[DFT (r2SCAN)] GaSiTi (space group Cmcm): magnetic moment per atom = 0.0 Bohr magnetons per atom
[Boltzmann equation in PBEsol] 8H hexagonal perovskite Ba2CrO6Ta, temperature: 300 (remark: without scattering by spins): isotropic average of κ_ph at room temperature from the Peierls-Boltzmann equation at the PBEsol level = 5.22 W/(m K), lattice thermal conductivity along the least conductive direction at room temperature (BTE, PBEsol) = 4.86 W/(m K), max/min anisotropy ratio of κ_lat at room temperature from Boltzmann transport calculations using the PBEsol functional = 1.11
[DFT (r2SCAN)] BeMnTi2 (space group Fm-3m): theoretical VBM–CBM gap = 0.0 eV
[r2SCAN+rVV10] Ba2La2Se5 (space group Cmce): bulk modulus B_0 = 52 GPa
[an optimally tuned hybrid (PBE-based)] Cu2SSe2Zr (space group C2/m): tuned short-range exact-exchange mixing parameter = 29.9 %, ⟨r²⟩ − ⟨r⟩² of the Wannier function used for tuning = 2.58 Å²
[DFT (r2SCAN)] EuGd2S4 (space group I-42d): formation energy = -2.4 eV per atom
[DFT (r2SCAN)] Fe3Ni13 (space group P-6m2), (10-10)-oriented surface: surface energy per unit area = 2.3 J/m^2
[r2SCAN+U] BaHo2NiO5 (space group Immm) (remark: 4f moments left out): site magnetic moment (max.) = 1.60 μ_B, volume magnetization μ_0M = 0.00 T, FM stabilisation energy against the most favourable competing order = -59 meV per magnetic atom
[r2SCAN+rVV10] PdSeS (space group P212121), (001) surface: ionization energy = 5.0 eV
[DFT (r2SCAN)] Fe2Ni9Sb (space group P-3m1), (01-11)-oriented surface: surface energy per unit area = 2.0 J/m^2
[DFT (r2SCAN)] HfSSi (space group P4/nmm): mass per unit volume = 7.94 g/cm^3, energy relative to competing phases = -74 meV/atom, cohesive energy (E_coh) = 5.92 eV per atom, density of states at the Fermi level = 0.12 per eV per atom
[hybrid DFT (HSE06)] Ag2GeS3 (space group Cc): theoretical minimum direct energy gap = 2.13 eV, theoretical band gap including spin-orbit coupling = 2.02 eV [lab value: Ag2GeS3 (Cmc21): smallest direct gap 2.13 eV (powder, UV-vis diffuse reflectance), band gap 1.98 eV (optical absorption edge)]
[DFT (r2SCAN)] Lu2WO6 (space group P2/c), (102) surface: surface energy per unit area = 1.2 J/m^2
[DFT (r2SCAN)] L12 FePd3: volume = 14 A^3/atom
[DFT (r2SCAN)] Mo5V3 (space group P4/mmm): volume = 15 A^3/atom
[r2SCAN+U] LiO6Si2V clinopyroxene (space group C2/c): mass per unit volume = 3.36 g/cm^3, energy relative to competing phases = -14 meV/atom